Al1 Lu3 O6 [#36]; r2SCAN; compression modulus: 166 GPa
Ag1 Bi1 Hf3 Os2 [#139], (001) surface plane, slab: large; r2SCAN; H adsorption energy (r2SCAN): 0.10 eV
Al3 Fe3 Si2 [#1], (010) surface plane; r2SCAN (remark: on the Al side of (010), with the saddle 0.03 eV below the gas); dissociative adsorption barrier of gas-phase NH3 (r2SCAN): 0.00 eV
F3 Pb1 [#84], (102) surface plane; r2SCAN+rVV10; semilocal IP: 8.52 eV; semi-local DFT electron affinity (EA): 5.84 eV
Si2 Ta1 W5 [#51], (001) surface plane; r2SCAN (remark: on (001), next to Si); r2SCAN energy of H2O fragments coadsorbed on neighboring sites: -1.62 eV
ordered W0.5Mo0.5O3 [#31], (010) surface plane; r2SCAN+rVV10; semilocal IP: 8.47 eV; semi-local DFT electron affinity (EA): 6.85 eV
In1 Zr2 [#194]; r2SCAN; shear modulus of elasticity: 50 GPa; elastic modulus (E): 130 GPa
O2 Ti1 [#139], (110) surface plane, on: cation; r2SCAN+U; adsorption energy of NH3 at a cation site: -1.12 eV
Ba16TiOsW6O40 [Cm]; r2SCAN; compression modulus: 77 GPa
C8 Se8 Zr13 [#166]; r2SCAN; net spin moment: 0.00 Bohr magnetons per atom
Ba3 Sn1 Te4 [#35]; HSE06; cell volume per atom: 41.3 Å³/atom
Al1 As4 Li1 Si2 [#31]; derived from HSE06, and from the study of doping limits (r2SCAN, against HSE06's band edges); energy span from the hole-doping limit to the electron-doping limit: 0.48 eV
Mg8Al11Sn8As27 [I-4]; r2SCAN+rVV10; density: 4.20 g/cm³; crystal binding energy relative to isolated atoms: 3.53 eV atom⁻¹
Al13 Cu3 Mo6 Zn2 [#47]; r2SCAN; formation enthalpy: -0.25 eV atom⁻¹
Hf1 Mn1 O3 [#161], (11-26) surface plane; r2SCAN+U; surface formation energy: 1.57 J/m^2
Se1 Zn1 [#164]; r2SCAN; shear modulus of elasticity: 9 GPa; elastic modulus (E): 24 GPa [observed: Se1 Zn1 (F-43m): shear modulus 29.1 GPa; Se1 Zn1 (zincblende, F-43m): Young's modulus 67 GPa]